Computed values

With HSE06, we obtain for potassium copper antimonide (K₂CuSb) [Cmcm] a high-frequency dielectric constant ε_∞ of 5.92, an index of refraction (n) of 2.43, a refractive index anisotropy (Δn) of 0.378, a reflectance R (hν < E_g) of 0.174 and a high-frequency polarizability α_∞ of 18.8 Å³ per formula unit. Calculations on DyBi₂O₄Cl [P4/mmm] with HSE06 yield a high-frequency dielectric constant ε_∞ of 4.86, an index of refraction (n) of 2.20, a refractive index anisotropy (Δn) of 0.143, a reflectance R (hν < E_g) of 0.141 and a high-frequency polarizability α_∞ of 17.9 Å³ per formula unit. With HSE06, we obtain for Pb₃Mg₃(TeO₆)(PO₄)₂ [P321] a high-frequency dielectric constant ε_∞ of 3.29, an index of refraction (n) of 1.81, a refractive index anisotropy (Δn) of 0.043, a reflectance R (hν < E_g) of 0.084 and a high-frequency polarizability α_∞ of 33.1 Å³ per formula unit. With HSE06, we obtain for barium magnesium aluminum nitride (BaMg₂Al₂N₄) [Cm] a high-frequency dielectric constant ε_∞ of 4.99, an index of refraction (n) of 2.23, a refractive index anisotropy (Δn) of 0.062, a reflectance R (hν < E_g) of 0.146 and a high-frequency polarizability α_∞ of 15.7 Å³ per formula unit. With r²SCAN and HSE06, we obtain for magnesium iridium oxide (Mg₃IrO₆) [R-3] a high-frequency dielectric constant ε_∞ of 5.08, an ε_ionic of 10.1, an index of refraction (n) of 2.25, a refractive index anisotropy (Δn) of 0.074, a reflectance R (hν < E_g) of 0.149 and a high-frequency polarizability α_∞ of 14.9 Å³ per formula unit. When CaMg(CO3)2 (R-3) is measured, the refractive index is 1.6 (dolomite, powder, at 589 nm, average over orientations) and the size of the birefringence is 0.179 (dolomite, at 589 nm). With HSE06, we obtain for dolomite CaMg(CO3)2 [R-3] a high-frequency dielectric constant ε_∞ of 2.59, an index of refraction (n) of 1.61, a refractive index anisotropy (Δn) of 0.167, a reflectance R (hν < E_g) of 0.055 and a high-frequency polarizability α_∞ of 8.81 Å³ per formula unit. Calculations on neodymium thulium sulfide (NdTm₃S₆) [P2₁/m] with HSE06 yield a high-frequency dielectric constant ε_∞ of 6.04, an index of refraction (n) of 2.46, a refractive index anisotropy (Δn) of 0.036, a reflectance R (hν < E_g) of 0.178 and a high-frequency polarizability α_∞ of 34.3 Å³ per formula unit. Calculations on Hg2OI [C2/c] with HSE06 yield a high-frequency dielectric constant ε_∞ of 6.39, an index of refraction (n) of 2.53, a refractive index anisotropy (Δn) of 0.461, a reflectance R (hν < E_g) of 0.188 and a high-frequency polarizability α_∞ of 15.4 Å³ per formula unit. Experimentally, Ho3Al5O12 (Ia-3d) has a refractive index of 1.863 (garnet, single crystal, at 589 nm). Calculations on holmium aluminum oxide (Ho₃Al₅O₁₂) [Ia-3d] with HSE06 yield a high-frequency dielectric constant ε_∞ of 3.30, an index of refraction (n) of 1.82, a refractive index anisotropy (Δn) of 0.000, a reflectance R (hν < E_g) of 0.084 and a high-frequency polarizability α_∞ of 22.2 Å³ per formula unit. With r²SCAN and r²SCAN+rVV10, we obtain for Ba₆TeSe₃S₂ [C2/m] a high-frequency dielectric constant ε_∞ of 4.80, an ε_ionic of 7.98, an index of refraction (n) of 2.19, a refractive index anisotropy (Δn) of 0.005, a reflectance R (hν < E_g) of 0.139 and a high-frequency polarizability α_∞ of 57.8 Å³ per formula unit. Experimentally, GeS (Pnma) has an electronic permittivity of 14.8 (along c) and a refractive index of 3.267 (at 589 nm). Calculations on α-GeS with r²SCAN and r²SCAN+rVV10 yield a high-frequency dielectric constant ε_∞ of 10.6, an ε_ionic of 7.33, an index of refraction (n) of 3.26, a refractive index anisotropy (Δn) of 0.127, a reflectance R (hν < E_g) of 0.282 and a high-frequency polarizability α_∞ of 7.67 Å³ per formula unit. Calculations on TeOF₂ [P2₁] with HSE06 yield a high-frequency dielectric constant ε_∞ of 2.99, an index of refraction (n) of 1.73, a refractive index anisotropy (Δn) of 0.053, a reflectance R (hν < E_g) of 0.071 and a high-frequency polarizability α_∞ of 5.84 Å³ per formula unit. With r²SCAN and r²SCAN+rVV10, we obtain for Sr(OH)Cl·4H₂O [P-1] a high-frequency dielectric constant ε_∞ of 2.42, an ε_ionic of 5.69, an index of refraction (n) of 1.56, a refractive index anisotropy (Δn) of 0.033, a reflectance R (hν < E_g) of 0.047 and a high-frequency polarizability α_∞ of 11.9 Å³ per formula unit. Calculations on manganese vanadium oxide (Mn₂V₃O₈) [C2/m] with r²SCAN+U and HSE06 yield a high-frequency dielectric constant ε_∞ of 5.22, an ε_ionic of 21.4, an index of refraction (n) of 2.28, a refractive index anisotropy (Δn) of 0.415, a reflectance R (hν < E_g) of 0.153 and a high-frequency polarizability α_∞ of 19.9 Å³ per formula unit. With r²SCAN+U and HSE06, we obtain for barium nickel ruthenium oxide (BaNiRu₂O₈) [C2/m] (remark: has imaginary modes) a high-frequency dielectric constant ε_∞ of 4.05, an index of refraction (n) of 2.01, a refractive index anisotropy (Δn) of 0.156, a reflectance R (hν < E_g) of 0.113, a high-frequency polarizability α_∞ of 22.3 Å³ per formula unit and a highest infrared-active longitudinal optical mode frequency of 878 cm-1. Experiment gives BN (P63/mmc) an electronic permittivity of 4.95 (hexagonal (hBN), in the basal plane, optical measurements), a refractive index of 1.952 (3-coordinated, at 589 nm, mean over crystal directions) and a size of the birefringence of 0.9 (hexagonal layered (hBN), single crystal, at 250 nm, optically negative, imaging spectroscopic ellipsometry). Experiment gives BN (zincblende, F-43m) a zone-centre LO phonon of 161.7 meV. With r²SCAN and r²SCAN+rVV10, we obtain for BN [P6₃/mmc] (remark: has imaginary modes) a high-frequency dielectric constant ε_∞ of 3.64, an index of refraction (n) of 1.91, a refractive index anisotropy (Δn) of 0.544, a reflectance R (hν < E_g) of 0.098, a high-frequency polarizability α_∞ of 2.12 Å³ per formula unit and a highest infrared-active longitudinal optical mode frequency of 1618 cm-1. Calculations on C₄H₈MnN₂O₆ [C2/c] with HSE06 yield a high-frequency dielectric constant ε_∞ of 2.42, an index of refraction (n) of 1.56, a refractive index anisotropy (Δn) of 0.200, a reflectance R (hν < E_g) of 0.047 and a high-frequency polarizability α_∞ of 15.6 Å³ per formula unit. Calculations on YCrGeO5 [Pbam] with HSE06 yield a high-frequency dielectric constant ε_∞ of 4.04, an index of refraction (n) of 2.01, a refractive index anisotropy (Δn) of 0.083, a reflectance R (hν < E_g) of 0.113 and a high-frequency polarizability α_∞ of 10.6 Å³ per formula unit. Calculations on magnesium cadmium selenide (Mg₃CdSe₄) [P-43m] with r²SCAN and r²SCAN+rVV10 yield a high-frequency dielectric constant ε_∞ of 4.69, an ε_ionic of 2.59, an index of refraction (n) of 2.17, a refractive index anisotropy (Δn) of 0.000, a reflectance R (hν < E_g) of 0.136 and a high-frequency polarizability α_∞ of 28.0 Å³ per formula unit. With r²SCAN and r²SCAN+rVV10, we obtain for Sr₄Se₃S [P4/mmm] a high-frequency dielectric constant ε_∞ of 4.61, an ε_ionic of 5.76, an index of refraction (n) of 2.15, a refractive index anisotropy (Δn) of 0.001, a reflectance R (hν < E_g) of 0.133 and a high-frequency polarizability α_∞ of 30.9 Å³ per formula unit. Calculations on Mg5SeS4 [I4/mmm] with r²SCAN yield a high-frequency dielectric constant ε_∞ of 5.06, an ε_ionic of 10.7, an index of refraction (n) of 2.25, a refractive index anisotropy (Δn) of 0.004, a reflectance R (hν < E_g) of 0.148 and a high-frequency polarizability α_∞ of 25.0 Å³ per formula unit. Calculations on rubidium titanium chloride (Rb₃Ti₂Cl₉) [Cmc2₁] with HSE06 yield a high-frequency dielectric constant ε_∞ of 2.97, an index of refraction (n) of 1.72, a refractive index anisotropy (Δn) of 0.067, a reflectance R (hν < E_g) of 0.070 and a high-frequency polarizability α_∞ of 35.6 Å³ per formula unit. With r²SCAN and HSE06, we obtain for K₃GdSi₂O₇ [P6₃/mcm] a high-frequency dielectric constant ε_∞ of 2.58, an ε_ionic of 5.86, an index of refraction (n) of 1.60, a refractive index anisotropy (Δn) of 0.002, a reflectance R (hν < E_g) of 0.054 and a high-frequency polarizability α_∞ of 16.9 Å³ per formula unit. Calculations on calcium silver ruthenium oxide (Ca₂AgRuO₆) [R3] with HSE06 yield a high-frequency dielectric constant ε_∞ of 17.2, an index of refraction (n) of 4.15, a refractive index anisotropy (Δn) of 0.201, a reflectance R (hν < E_g) of 0.374 and a high-frequency polarizability α_∞ of 25.2 Å³ per formula unit. With HSE06, we obtain for TlSbF4 [P21/c] a high-frequency dielectric constant ε_∞ of 2.94, an index of refraction (n) of 1.72, a refractive index anisotropy (Δn) of 0.069, a reflectance R (hν < E_g) of 0.069 and a high-frequency polarizability α_∞ of 10.0 Å³ per formula unit. Experimentally, BaO2 (I4/mmm) has a refractive index of 1.775 (at 589 nm, middle principal value). With r²SCAN, we obtain for BaO2 [Pnma] a high-frequency dielectric constant ε_∞ of 3.50, an ε_ionic of 12.6, an index of refraction (n) of 1.87, a refractive index anisotropy (Δn) of 0.058, a reflectance R (hν < E_g) of 0.092 and a high-frequency polarizability α_∞ of 5.42 Å³ per formula unit. Experiment gives SiC (hexagonal (synthetic moissanite), P63mc) a size of the birefringence of 0.043 (single crystal, at 589 nm). Experiment gives SiC (hexagonal, P63mc) a refractive index of 2.68 (single crystal, at 495.9 nm, 298 K). Experiment gives SiC (phase not stated) an electronic permittivity of 6.7 (table mostly at 300 K). Calculations on 14H-SiC with HSE06 yield a high-frequency dielectric constant ε_∞ of 6.42, an index of refraction (n) of 2.53, a refractive index anisotropy (Δn) of 0.038, a reflectance R (hν < E_g) of 0.188 and a high-frequency polarizability α_∞ of 3.18 Å³ per formula unit. Calculations on strontium calcium cobalt fluoride (SrCa₂CoF₈) [P2/m] with r²SCAN+U and HSE06 yield a high-frequency dielectric constant ε_∞ of 2.22, an ε_ionic of 12.5, an index of refraction (n) of 1.49, a refractive index anisotropy (Δn) of 0.008, a reflectance R (hν < E_g) of 0.039 and a high-frequency polarizability α_∞ of 11.0 Å³ per formula unit. Calculations on V2O3 [P-1] with HSE06 yield a high-frequency dielectric constant ε_∞ of 5.52, an index of refraction (n) of 2.35, a refractive index anisotropy (Δn) of 0.141, a reflectance R (hν < E_g) of 0.162 and a high-frequency polarizability α_∞ of 7.45 Å³ per formula unit. Calculations on barium molybdenum nitride (BaMoN₃) [C2/m] with HSE06 yield a high-frequency dielectric constant ε_∞ of 8.94, an index of refraction (n) of 2.99, a refractive index anisotropy (Δn) of 1.247, a reflectance R (hν < E_g) of 0.249 and a high-frequency polarizability α_∞ of 14.5 Å³ per formula unit. With HSE06, we obtain for MnGa₂SeS₃ [P1] a high-frequency dielectric constant ε_∞ of 5.36, an index of refraction (n) of 2.32, a refractive index anisotropy (Δn) of 0.029, a reflectance R (hν < E_g) of 0.157 and a high-frequency polarizability α_∞ of 22.5 Å³ per formula unit. Calculations on barium tin sulfide (Ba₄SnS₅) [I4] with HSE06 yield a high-frequency dielectric constant ε_∞ of 5.13, an index of refraction (n) of 2.27, a refractive index anisotropy (Δn) of 0.052, a reflectance R (hν < E_g) of 0.150 and a high-frequency polarizability α_∞ of 43.3 Å³ per formula unit.